Simulation summary

Measurements on PbO (Pbcm) find a volume of 19.30 Å³/atom (diffraction). We ran rev-vdW-DF2 on β-PbO in Pbcm and found that its volume is 19.9 Å³ per atom.